First-principles data

crystal & space group & case & theory & remark & result & experimental value \\
\hline
In$_2$Mg$_5$Zn & C2/m & neutral missing In atom ($\mathrm{v_{In}}$), 32-atom supercell, referenced to the pure elements & PET-OMat-S (machine-learned potential) & - & ΔE$_f$ 0.57 eV & - \\
Ba$_2$H$_3$I & P-3m1 & neutral F interstitial ($\mathrm{F_{i}}$), 24-atom supercell, referenced to the pure elements & r2SCAN & - & ΔE$_f$ -2.99 eV & - \\
CsSe$_3$V & C222$_1$ & (110) slab, film 12.9 angstroms in thickness & r2SCAN & - & specific surface energy 0.15 J m⁻² & - \\
NiPtBi2 & P-3m1 & - & PBEsol & - & calculated E$_g$ 0.00 eV & - \\
CuMo$_9$NiPt & P4mm & substitutional Nb impurity at the Mo site ($\mathrm{Nb_{Mo}}$) (next to 8 Mo and 4 Ni), 1 in every 36 substituted & SCAN+rVV10 & - & N(E) within ~0.4 eV of E$_F$ 0.736 states/eV per atom & - \\
YAu & - & (100) film, about 11 Å thick, with Pd for the outermost Au & r2SCAN & - & vacuum work function 3.43 eV & - \\
iron carbodiimide & P6$_3$/mmc & (11-20) slab, film 6.1 angstroms in thickness & HSE06 & not the ground state; doubtful & calculated E$_g$ 1.49 eV & - \\
Al$_4$InSb$_5$ & I-4m2 & neutral missing Sb atom ($\mathrm{v_{Sb}}$) (site 3 of 3), 30-atom supercell, referenced to the pure elements & vdW-DF-C09 & doubtful: it includes the strain energy of another functional's geometry & ΔE$_f$ 3.33 eV & - \\
La2AsSb & P4/mmm & (110) surface, 18.9 Å film & PBEsol+D3(BJ) & - & N(E) within ~0.2 eV of E$_F$ 0.097 states/eV per atom & - \\
AlFe$_6$GaSi$_4$ & P6/mmm & - & LDA & - & magnetic moment per atom 0.65 μB/atom & - \\
Ge$_4$La$_2$Pd$_3$Ru & P-4m2 & neutral missing Ge atom ($\mathrm{v_{Ge}}$) (site 1 of 3), periodic cell with 30 atoms & r2SCAN+SOC & - & N(E) within ~0.4 eV of E$_F$ 0.501 states/eV per atom & - \\
Hf2RuRh & Fm-3m & neutral H interstitial, 32-atom cell & r2SCAN+SOC & - & N(E) within ~0.4 eV of E$_F$ 0.672 states/eV per atom & - \\
Al$_2$GaY$_8$ & P-1 & neutral missing Y atom ($\mathrm{v_{Y}}$) (next to 3 Al, 1 Ga and 7 Y), 33-atom supercell, referenced to the pure elements & PBEsol & doubtful: it relaxed to a cell whose proportions differ from the given one's by over 8% & ΔE$_f$ 1.27 eV & - \\
Co$_4$Hf$_4$InIr$_4$Zn$_3$ & P-43m & - & PET-OMat-S (machine-learned potential) & - & transverse acoustic velocity v$_T$ in polycrystalline form 2.191 km s⁻¹; Θ$_D$ (elastic) 295.7 K & - \\
S$_8$Se$_2$Sn$_3$Ti$_2$ & P3m1 & neutral missing S atom ($\mathrm{v_{S}}$) (site 2 of 8), periodic cell with 45 atoms & HSE06+D3(BJ) & - & calculated maximum gap around the Fermi energy 0.563 eV; calculated occupied-unoccupied gap 0.563 eV & - \\
Al$_2$Ga$_3$P$_4$Sb & Imm2 & - & PBEsol & - & arithmetic mean of the Voigt and Reuss shear moduli 43.92 GPa; E$_{Hill}$ 110.8 GPa; Hill-averaged Poisson ratio 0.261; Vickers hardness predicted by an empirical model 6.632 GPa; polycrystalline P-wave velocity 5.916 km s⁻¹ & - \\
Hf2TiInN & P4/mmm & neutral Ti vacancy, 30-atom cell, from the pure elements & TM & - & ΔE$_f$ 2.02 eV & - \\
AuPt$_6$W & P4/mmm & neutral missing Pt atom ($\mathrm{v_{Pt}}$) (next to 4 Au and 8 Pt), periodic cell with 32 atoms & HSE06 & - & N(E) within ~0.4 eV of E$_F$ 0.499 states/eV per atom & - \\
Ag$_3$Pd & P6$_3$/mmc & - & optB86b-vdW & doubtful: it includes the strain energy of another functional's geometry & heat of formation -0.05 eV per atom & - \\
Ba2Ag3Al4Sn & P-4m2 & neutral Ba vacancy, 30-atom cell & PBEsol & doubtful: it relaxed to a cell whose proportions differ from the given one's by over 8% & N(E) within ~0.4 eV of E$_F$ 0.544 states/eV per atom & - \\
zirconium tetrachloride & P2/c & - & PET-OMat-S+D3(BJ) (machine-learned potential) & - & atomic volume 27.7 Å³ per atom & volume 27.82 Å³/atom (diffraction) \\
MoNTa & R3m & - & PBEsol & - & N(E) within ~0.2 eV of E$_F$ 0.592 states/eV per atom; average v$_F$ 4.069 10⁵ m/s; arithmetic mean of the Voigt and Reuss shear moduli 83.86 GPa; E$_{Hill}$ 230.3 GPa; stiffness matrix element C11 410.2 GPa; stiffness matrix element C12 226.7 GPa & - \\
AsMgPSn & Cc & (010) slab, film 8.5 angstroms in thickness & PBEsol & - & E$_{vac}$ − E$_{CBM}$ 4.37 eV & - \\
Ta$_4$W & - & (100)-oriented film, roughly 7 Å in thickness, a {210} face of the cubic parent, outermost tantalum substituted with molybdenum & WC & - & N(E) within ~0.2 eV of E$_F$ 0.966 states/eV per atom & - \\
V3P & I-4 & - & PET-OMat-S (machine-learned potential) & - & arithmetic mean of the Voigt and Reuss shear moduli 91.12 GPa; E$_{Hill}$ 235.3 GPa; stiffness matrix element C11 285.9 GPa; stiffness matrix element C12 148.3 GPa; stiffness matrix element C13 122.8 GPa; stiffness matrix element C33 330.5 GPa & - \\
CuMoTi$_6$ & I4/mmm & - & r2SCAN & - & N(E) within ~0.2 eV of E$_F$ 1.148 states/eV per atom & - \\
Nb4SnC2P & P-6m2 & Bi substituting for Sn, 1 in 4 & PBEsol & - & substitution energy 0.86 eV & - \\
MgAgCl3 & P-31m & - & r2SCAN & doubtful & reciprocal of the direction-averaged inverse hole effective mass 1.843 m₀ & - \\
Fe3O4 & Fd-3m & W substituting for Fe (4-fold site), 1 in 12 & HSE06 & doubtful: it includes the strain energy of another functional's geometry & substitution energy -6.37 eV & - \\
PbSn3S4 & Pm & - & MS1 & - & calculated maximum gap around the Fermi energy 0.597 eV; calculated occupied-unoccupied gap 0.597 eV & - \\
InMgO$_4$V & Imma & substitutional Cd impurity at the In site ($\mathrm{Cd_{In}}$), 1 in every 4 substituted & r2SCAN & - & lattice constant a 6.016 Å; b 6.213 Å; c lattice constant 8.812 Å; average distance from the dopant site to its 6 nearest neighbors 2.273 Å; relative change in mean atomic volume -0.208 % & - \\
HfO$_6$SnSr$_2$ & I4/m & (100) slab, film 5.7 angstroms in thickness & PBE0@PBE & - & ionisation energy 7.00 eV & - \\